Computed values

crystal & space group & system & theory & remark & result & experimental value \\
\hline
Ag2SnGeSi2P6 & P1 & P1 order with 50% unlike pairs & HISS & doubtful: it includes the strain energy of another functional's geometry & energy per atom referenced to the P1-ordered phase with 71% unlike pairs -1.739 meV per atom & - \\
Pt4In3Sn & Fmmm & on the lattice of Pt4In3Ga & rev-vdW-DF2 & - & density of states N(E) averaged over approximately E_F ± 0.2 eV 0.362 states/eV per atom & - \\
C15 ScNi2 & - & +2% axial strain in the [001] direction & PET-OMAD-S (machine-learned potential) & - & volume per atom 13 Å3/atom & unstrained ScNi2 (Fd-3m): volume 13.84 Å³/atom (diffraction) \\
trigonal Cu2 Hf1 P2 & P-3m1 & (0001)-plane biaxial strain: -0.5% & r2SCAN & - & density of states N(E) averaged over approximately E_F ± 0.2 eV 0.110 states/eV per atom; strain energy per atom 0.708 meV per atom; direction-averaged in-plane stress σ_ip (positive for tension) -1.440 GPa & - \\